Calculated properties

At the HSE06+BSE level, tetragonal PbTiO3 [P4mm] (+1.5% uniaxial strain along [110], other dimensions held) shows a refractive index at 589 nm with excitons of 2.643. In the lab, unstrained PbTiO3 (P4mm) shows a refractive index of 2.668 (ceramic, at 633 nm, 300 K, ellipsometry).
At the HSE06+BSE level, BaAl2O4 (barium monoaluminate) [C2] (under uniaxial strain of -2.4% in the [001] direction) shows a refractive index at 589 nm with excitons of 1.795. Measurements on unstrained BaAl2O4 (P63) find a refractive index of 1.683 (at 589 nm).
At the HSE06+BSE level, rhombohedral lanthanum aluminum oxide [R-3c] (biaxially strained by -4.5% in the (0001) plane, cell otherwise fixed) shows a refractive index at 589 nm with excitons of 2.164. Experiment gives unstrained LaAlO3 (R-3c) a refractive index of 2 (at 1240 nm, spectroscopic ellipsometry).
According to HSE06+BSE, BaP2O6 (barium metaphosphate) [P-31m] has a refractive index at 589 nm with excitons of 1.846. Experimentally, BaP2O6 (amorphous) has a refractive index of 1.5899 (at 546.1 nm).
At the G0W0+BSE level, AlBN2 [Pc] (under uniaxial strain of +1.5% in the [001] direction) shows a refractive index at 589 nm with excitons of 2.231.
At the HSE06+BSE level, YAlO3 (yttrium monoaluminate) [R32] shows a refractive index at 589 nm with excitons of 2.016. In the lab, YAlO3 (orthorhombic, Pnma) shows a refractive index of 1.938 (single crystal, at 589 nm, birefringent).
At the HSE06+BSE level, ZnCN2 (zinc carbodiimide) [R-3m] ((11-20) plane strained biaxially by -2.4%) shows a refractive index at 589 nm with excitons of 2.257.
According to HSE06+BSE, Sn2ZrSiO8 [Cmm2] has a refractive index at 589 nm with excitons of 2.034.
According to HSE06+BSE, Ge3HfO8 [P2/m] has a refractive index at 589 nm with excitons of 2.061.
According to G0W0+BSE, rock-salt CsBr [Fm-3m] has a refractive index at 589 nm with excitons of 1.663. Experiment gives CsBr (Pm-3m) a refractive index of 1.6984.
At the HSE06+BSE level, GaAl3N4 [P-4m2] shows a refractive index at 589 nm with excitons of 2.264.
At the G0W0+BSE level, Rb2NaLiSe2 [P-4m2] shows a refractive index at 589 nm with excitons of 2.093.
According to HSE06+BSE, CaSnO3 (calcium tin oxide) [Imma] has a refractive index at 589 nm with excitons of 2.022.
According to HSE06+BSE, SnMg2SiN4 [I-42m] (uniaxially strained by -4.5% along [100], zero transverse strain) has a refractive index at 589 nm with excitons of 2.279.
According to G0W0+BSE, CaZnOS (calcium zinc oxysulfide) [P3m1] has a refractive index at 589 nm with excitons of 2.210.
At the HSE06+BSE level, Li2AlBS4 [I-4] shows a refractive index at 589 nm with excitons of 2.354.
At the HSE06+BSE level, Al2GaN3 [Immm] (at 6 GPa) shows a refractive index at 589 nm with excitons of 2.412. As measured, Al2GaN3 (alloy, P63mc) has a refractive index of 2.174 (film, in the basal plane, prism coupling at 632.8 nm).
According to HSE06+BSE, Zn2Ga3AlO8 [R-3m] (+1.5% biaxial strain in the (0001) plane) has a refractive index at 589 nm with excitons of 1.934.
At the HSE06+BSE level, Ba2ScSbO6 [Fm-3m] (+1.5% biaxial strain in the (001) plane) shows a refractive index at 589 nm with excitons of 2.155.
At the G0W0+BSE level, Cd2InAl3O8 [R-3m] (on the lattice of Zn2InAl3O8) shows a refractive index at 589 nm with excitons of 1.873.
At the HSE06+BSE level, SiAsH [R3m] (on the lattice of SiPH) shows a refractive index at 589 nm with excitons of 3.011.
At the HSE06+BSE level, SrCa3O4 [Pm-3m] (+2% biaxial strain in the (001) plane) shows a refractive index at 589 nm with excitons of 2.017.
At the G0W0+BSE level, BaSrAl4O8 [P-31m] shows a refractive index at 589 nm with excitons of 1.757.
At the G0W0+BSE level, Sr3SSe2 [P-3m1] shows a refractive index at 589 nm with excitons of 2.247.